Computed values

crystal & space group & case & theory & result & experimental value \\
\hline
GaN & #160 & pressure: 7.5 GPa & CAM-B3LYP & volume 11.0 Å^3/atom & GaN (P63mc) at ambient pressure: volume 11.52 Å³/atom (diffraction) \\
Lu2ScCo3C6 & C2 & - & DFT (PBEsol) & ΔH$_f$ -0.41 eV per atom & - \\